Crystal & Symmetry & System & Theory & Remark & Theoretical band gap [eV] & measured \\
\hline
CoRu$_3$Ni$_4$ & P4/mmm & on the lattice of CoPt3Ni4 & WC & - & 0.0 & - \\
Ta$_2$Li & P2$_1$/m & at 10 GPa & HSE06 & - & 0.0 & - \\
Sr$_3$Al$_2$As$_3$P & C2 & - & HSE06 & - & 1.9 & - \\
L12 FeCu3 & Pm-3m & - & HSE06 & not the ground state & 0.0 & - \\
MgZn2S3 & I-4m2 & - & r2SCAN0 & - & 4.6 & - \\
Ga$_2$PN & P3m1 & - & LDA & - & 0.0 & - \\
ScAlN$_2$ & P3m1 & at 2.5 GPa & r2SCAN & - & 3.6 & - \\
In$_2$AlGaS$_4$ & Cm & +1% biaxial strain in the (010) plane, other dimensions held & DD-r2SCANH & - & 2.0 & - \\
Be5STe4 & R3m & -1% biaxial strain in the (10-10) plane & HSEsol & - & 2.2 & - \\
MgZn3O4 & P-43m & - & r2SCAN & - & 1.8 & MgZn3O4 (alloy, P63mc): band gap = 3.83 eV (film, optical absorption) \\
Au$_3$Li & P4/mmm & on the lattice of Au3Zn & BEEF-vdW & - & 0.0 & - \\
InSe & C2/m & -1.5% uniaxial strain along [001] & HSE06+D3 & - & 1.9 & unstrained InSe (phase not stated): band gap = 1.2 eV \\
YTa$_2$Ge$_2$ & I4/mmm & - & SCAN & - & 0.0 & - \\
Mo$_2$GaC MAX phase & - & +2% biaxial strain in the (0001) plane, other dimensions held & HSE06 & - & 0.0 & unstrained Mo2GaC (MAX phase, P63/mmc): band gap = 0 eV (a metal, no gap) \\
La$_2$NiSi$_3$ & Pmm2 & - & r2SCAN+rVV10 & - & 0.0 & - \\
Se$_2$S & C2 & -1.2% biaxial strain in the (010) plane & revPBE0 & - & 2.9 & - \\